* ScLaBiFeO6 (R3), +2.4% biaxial strain in the (0001) plane: HSE magnetic moment 0.5 μB/atom
* nickel orthotellurate (Ni3TeO6) (No. 146), ε_biax = -3% in the (0001) plane: GGA-PBEsol magnetic moment 0.2 μB/atom
* NiPt (R-3m), at 1.5 GPa: r²SCAN magnetic moment 0.6 μB/atom [measured: NiPt (disordered, Fm-3m) at ambient pressure: saturation moment per atom = 0.25 μB (disordered, vibrating sample magnetometer)]
* HfZrCrN3 (No. 156): BLYP magnetic moment 0.0 μB/atom
* MnPtPd2Ni4 (No. 99): GGA-PBEsol magnetic moment 0.7 μB/atom
* Cs2CoO2 (No. 139): GGA-PBEsol magnetic moment 0.6 μB/atom
* PtNi3 (No. 166), ferromagnetic: LDA magnetic moment 0.6 μB/atom [measured: Ni0.75Pt0.25 (alloy): saturation moment per atom = 0.44 μB]
* EuSr2WO6 (No. 14): PBE+U magnetic moment 0.7 μB/atom
* MnCoAl2 (No. 123): LDA magnetic moment 0.5 μB/atom
* Co2Ni2Cu (No. 160), ε_biax = -0.75% in the (0001) plane: LDA magnetic moment 0.8 μB/atom
* FePb2TaO6 (No. 225): GGA-PBE (remark: not the ground state) magnetic moment 0.5 μB/atom
* B2 NiMn (No. 221), using the NiGa cell parameters: GGA-PBE magnetic moment 2.2 μB/atom
* Ba2Mn2Sb3Bi (No. 71), ε_biax = +3% in the (001) plane: GGA-PBE magnetic moment 0.0 μB/atom
* La2TiFeO6 (No. 148), ε_biax = -2% in the (0001) plane: GGA-PBEsol magnetic moment 0.4 μB/atom
* L10 NiFe (No. 123), uniaxial [001] strain of -0.75%: LAK magnetic moment 1.8 μB/atom [measured: unstrained NiFe (alloy, Fm-3m): saturation moment per atom = 1.64 μB (magnetic induction)]
* Zr2CrN (No. 194): r²SCAN magnetic moment 0.6 μB/atom